According to DFT-PBE, NbAlN₂ (space group P-3m1) (+2.4% (0001) biaxial strain) has a cell volume per atom of 10.2 Å3/atom.
At the r²SCAN+D3(BJ)-ATM level, zinc-blende boron antimonide (remark: without LO-TO splitting) shows a highest Γ-point phonon frequency of 603 cm^-1.
At the DFT (LDA) level, Zr6NiTe2 (space group P-62m) shows a N(E) within ~0.2 eV of EF of 0.596 states/eV per atom.
At the rev-vdW-DF2 level, PdWS₃Se (space group P3m1) (P = 3 GPa) shows a cell volume per atom of 18.0 Å3/atom.
According to DFT-PBE, ordered Hf₀.₅Zr₀.₅O₂ (space group C2/m) (+0.5% (010) biaxial strain) has a hole effective mass (harmonic mean over directions) of 0.718 m_0, an elastic strain energy of 0.610 meV/atom and a half-trace of the in-plane stress tensor (compression negative) of 1.967 GPa.
According to MACE-MPA-0 (machine-learned potential), Ti3Hf (space group P63/mmc) has a cell volume per atom of 18.4 Å3/atom.
At the SevenNet-l3i5 (machine-learned potential) level, CaAgCoAs₂ (space group I-4m2) (ε_biax = -1.5% in the (001) plane, all other strains zero) shows an elastic strain energy of 4.059 meV/atom and a half-trace of the in-plane stress tensor (compression negative) of -2.349 GPa.
According to DFT (LDA), Cu₂ScGaO₄ (space group P-3m1) has a hole effective mass (harmonic mean over directions) of 1.375 m_0.
At the PBE+D3(BJ) level, InGaZnO₄ (IGZO) (space group R3m) (-0.75% (0001) biaxial strain) shows a hole effective mass (harmonic mean over directions) of 0.981 m_0, an elastic strain energy of 1.119 meV/atom and a half-trace of the in-plane stress tensor (compression negative) of -1.999 GPa.
According to HSE06@PBE, a 2D slab of Al₃TeSeS has a calculated minimum vertical band gap of 2.552 eV.
At the DFT (r2SCAN) level, CrNbO₄ (chromium niobate) (space group Cmmm) (ferromagnetic) (remark: doubtful: it includes the strain energy of another functional's geometry) shows a ΔHf of -2.68 eV atom⁻¹.
According to WC, Hf3ZrNb2N6 (space group P-3m1) has a N(E) within ~0.4 eV of EF of 0.341 states/eV per atom.
At the rigid-ion Morse (force field) level, TiSiO4 (space group Cmmm) (-0.5% biaxial strain in the (001) plane) shows an elastic strain energy of 0.663 meV/atom and a half-trace of the in-plane stress tensor (compression negative) of -2.300 GPa.
According to r²SCAN+rVV10, Ga5AlN6 (space group R3) (-0.8% biaxial strain in the (0001) plane) has a cell volume per atom of 11.1 Å3/atom.
At the DFT-PBEsol level, TiSn₃S₄Te₄ (space group R3m) (-0.8% (0001) biaxial strain) shows a lattice constant a of 7.756 Å, a lattice constant c of 18.91 Å, a theoretical density of 5.273 g cm⁻³, a mean nearest-neighbour (NN) spacing of 2.602 Å, a shortest Sn–neighbor distance in the first coordination shell of 2.573 Å and a maximum first-shell bond length around tin of 2.622 Å.
According to DFT-PBE, ordered Ba₀.₅Sr₀.₅NbO₃ (space group P4/mmm) has a K0 of 172 GPa.
According to DFT (r2SCAN), ZnPbSeTe (space group P3m1) has a calculated bandgap of 0.97 eV.
According to DFT-PBEsol, BaMoS₄ (space group I4₁/a) has a lowest optical phonon frequency at Γ (imaginary shown as negative) of -33.69 cm^-1.
According to HSE06@PBE, Na4Br3Cl (space group Pm-3m) (+1% biaxial strain in the (001) plane) has a calculated bandgap of 5.50 eV.
According to DFT-PBEsol, ordered Ba₀.₅Sr₀.₅ZrO₃ (space group Imm2) (P = 4 GPa) (remark: doubtful) has a hole effective mass (harmonic mean over directions) of 2.508 m_0.
According to rigid-ion Morse (force field), ordered Sn₀.₇₅Ge₀.₂₅O₂ (space group Immm) has a cell volume per atom of 11.3 Å3/atom.
According to MACE-MPA-0+D3(BJ) (machine-learned potential), ScAlO₃ (scandium aluminate) (space group Cm) has a lowest optical phonon frequency at Γ (imaginary shown as negative) of 147.4 cm^-1.
According to DFT (LDA), ordered SrZr₀.₅Ti₀.₅O₃ (space group P4/mmm) (remark: doubtful: it includes the strain energy of another functional's geometry) has a ΔHf of -3.70 eV atom⁻¹.
According to DFT-PBEsol, NbBi₂O₆ (space group Pbca) has a lattice constant a of 5.385 Å, a unit-cell parameter b of 5.415 Å, a lattice constant c of 16.63 Å, a theoretical density of 8.313 g cm⁻³ and a mean nearest-neighbour (NN) spacing of 2.088 Å. Experimentally, NbBi2O6 (Pbca) has a = 5.426, b = 16.656, c = 5.428 Å (295 K, diffraction, on the paper's own axes).
According to DFT (LDA), MgBeO2 (space group P3m1) (remark: doubtful) has a hole effective mass (harmonic mean over directions) of 1.317 m_0.
According to DFT-PBE, CdHgV4O8 (space group F-43m) (remark: not the ground state; doubtful) has a N(E) within ~0.4 eV of EF of 0.707 states/eV per atom and a spin polarization ratio near the Fermi energy of 95.23 %.
At the DFT (LDA) level, HfSSe (space group P3m1) shows a cell volume per atom of 21.9 Å3/atom.
According to hybrid DFT (HSE06), Ge4SSe3 (space group Pm) (at 4 GPa) has a calculated bandgap of 0.83 eV. As measured, GeS0.25Se0.75 (alloy, Pnma) has a band gap of 1.27 eV (nanostructure, diffuse reflectance).
According to DFT (LDA), ordered Mg₀.₅Cd₀.₂₅Zn₀.₂₅O (space group P3m1) (P = 1.5 GPa) has a lattice constant a of 3.273 Å, a lattice constant c of 10.64 Å, a theoretical density of 4.888 g cm⁻³, a mean nearest-neighbour (NN) spacing of 1.964 Å, a shortest Zn–neighbor distance in the first coordination shell of 1.933 Å and a maximum first-shell bond length around zinc of 1.979 Å.
At the DFT-PBE level, La₂VCrO₆ (space group P4/mmm) shows a magnetic moment of 0.49 μB per atom.
At the PBE+D3(BJ) level, CdSn₂CuO₄ (space group Pmm2) (P = 6 GPa) shows a lattice constant a of 5.452 Å, a unit-cell parameter b of 5.453 Å, a lattice constant c of 3.788 Å, a theoretical density of 7.040 g cm⁻³ and a mean nearest-neighbour (NN) spacing of 2.053 Å.
According to DFT-PBEsol, PdTe2 (space group P-3m1) (at 6 GPa) has a N(E) within ~0.2 eV of EF of 0.454 states/eV per atom and an average Fermi velocity of 7.182 10⁵ m/s.